DFT results

BaCoO2 (space group P3121) / DFT-HSE06 / volume: 16.8 Å³/atom; vs lab value: volume = 16.62 Å³/atom (diffraction)